| Compound | Space group | Case | Theory | Computed band-gap energy [eV] | lab value |
|---|---|---|---|---|---|
| CaMnNiP2 | I-4m2 | (100) surface, 3.8 Å film | HSE06 | 0.0 | - |
| Ca2MgPt2 | - | (100)-cut slab, roughly 9 Å in thickness, outermost Ca sites occupied by Sr | HISS | 0.0 | - |
| LuScO3 (1 0 0) surface | Pnma | 11.3 Å thick | r2SCAN | 3.7 | - |
| MgZrSb2 | P-3m1 | (10-10) surface, 10.6 Å film | LDA | 0.0 | - |
| EuIr2Si2 (1 0 0) surface | I4/mmm | 4.1 Å thick | HSE06 | 0.0 | bulk EuIr2Si2 (I4/mmm): band gap = 0 eV (a metal, no gap) |
| BaYCuSe3 (0 1 0) surface | P2_1/m | 8.2 Å thick | HISS | 3.0 | - |
| LiZrRhSn | F-43m | - | HSE06 | 1.8 | - |
| Hg2STe | I-42d | - | PBEsol+D3(BJ) | 0.0 | - |
| SrSnS2 | Pmn21 | (010) surface, 11.8 Å film | HSE12 | 1.1 | - |
| BaPdCuSb2 (1 0 0) surface | P4/nmm | 9.3 Å thick | HSE06 | 0.0 | - |
| PbBiO2Cl (1 1 0) surface | Cmcm | 20.4 Å thick | HSEsol | 3.1 | PbBiO2Cl (Cmcm): optical gap = 2.45 eV (at an unstated temperature, by diffuse reflectance, on a powder) |
| V3Mo3Sb2 (10-10) surface | R32 | 6.1 Å thick | r2SCAN | 0.0 | - |
| LaYBi | P4/nmm | - | HSE06 | 0.0 | - |
| Al5P3As2 | C2 | (100) surface, 17.6 Å film | HSE06 | 1.0 | - |
| AlSiS3 | P-31m | - | r2SCAN | 2.7 | - |
| Rh3Sn (1 1 1) surface | Pm-3m | 6.8 Å thick | WC | 0.0 | - |